rhombohedral BTO (space group R3m, no. 160) / PET-MAD-S 1.6 (machine-learned potential) / V/N: 13.0 Å3/atom [expt.: volume = 12.84 Å³/atom (diffraction)]
Si4 Ta1 V1 (space group Amm2, no. 38) / DFT (PBEsol) / V/N: 13.9 Å3/atom
BiSbO4 (bismuth antimonate) (space group Cmmm, no. 65), external pressure of 12 GPa / DFT (PBEsol) / V/N: 13.4 Å3/atom [expt.: BiSbO4 (C2/c) at ambient pressure: volume = 12.86 Å³/atom (293 K, diffraction)]
F4 Mn1 Ni1 (space group Cmmm, no. 65), (001) in-plane biaxial strain of -1% / DFT (PBEsol) / V/N: 11.6 Å3/atom
NiAs-type aluminum arsenide (space group P63/mmc, no. 194), external pressure of 4 GPa / DFT (PBEsol) / V/N: 17.3 Å3/atom [expt.: AlAs (F-43m) at ambient pressure: volume = 22.67 Å³/atom (diffraction)]
Al2 Ga1 N3 (space group P3m1, no. 156) / DFT (PBEsol) / V/N: 10.8 Å3/atom
hexagonal diplatinum silicide, uniaxially strained by +1.2% along [0001] / DFT (PBE) / V/N: 14.9 Å3/atom [expt.: unstrained Pt2Si (I4/mmm): volume = 15.49 Å³/atom (diffraction)]
As2 Ba1 Fe1 Hg1 (space group F222, no. 22) / PET-OMat-S (machine-learned potential) / V/N: 24.6 Å3/atom
Fe2PtPd3Ni6 (space group Pmm2) / DFT (PBE) / V/N: 12.7 Å3/atom
4H-SiC (space group P63mc), started as P63mc (form 1) / PBE+D3(BJ) / V/N: 10.3 Å3/atom [expt.: SiC (24-layer polytype, R3m): volume = 10.37 Å³/atom (diffraction)]
SnGe (space group F-43m) / r2SCAN meta-GGA / V/N: 28.8 Å3/atom
Mo1 S3 Se5 W3 (space group P3m1, no. 156), uniaxially strained by -2% along [11-20] / SevenNet-l3i5+D3(BJ) (machine-learned potential) / V/N: 18.8 Å3/atom
Al1 As3 In2 (space group P3m1, no. 156) / SevenNet-0 (machine-learned potential) / V/N: 27.5 Å3/atom
Al1 B1 N1 P1 (space group P-6m2, no. 187) / DFT-LDA / V/N: 14.0 Å3/atom
Ge2 Ni1 Pt1 (space group Pmn21, no. 31), (001) in-plane biaxial strain of +1% / PET-OMat-S (machine-learned potential) / V/N: 15.6 Å3/atom
Hf1 O6 Sr2 Ti1 (space group I4/m, no. 87) / SevenNet-0+D3(BJ) (machine-learned potential) / V/N: 12.8 Å3/atom
Al1 Ga1 S3 (space group Cm, no. 8) / DFT (PBEsol) / V/N: 18.8 Å3/atom
Hf1 S8 Sn1 Zr2 (space group I-4, no. 82), external pressure of 1 GPa / PET-MAD-S 1.6 (machine-learned potential) / V/N: 20.8 Å3/atom
TaAl (space group P4/mmm) / DFT (PBE) / V/N: 16.8 Å3/atom
As1 Ga1 In1 Sb1 (space group Pmm2, no. 25), (010) in-plane biaxial strain of -0.75% / PET-OMat-S (machine-learned potential) / V/N: 29.5 Å3/atom
Al3 C5 Ta3 (space group P63/mmc, no. 194) / r2SCAN meta-GGA / V/N: 11.1 Å3/atom
rock-salt lithium iodide, external pressure of 4 GPa / DFT (PBEsol) / V/N: 22.5 Å3/atom [expt.: LiI (Fm-3m) at ambient pressure: volume = 27.00 Å³/atom (diffraction)]
beta-Ge3N4 (space group P63/m) / DFT (PBEsol) / V/N: 12.4 Å3/atom
Ga1 Pt2 Sb1 (space group Pmn21, no. 31), (001) in-plane biaxial strain of +1.2% / DFT (PBEsol) / V/N: 17.8 Å3/atom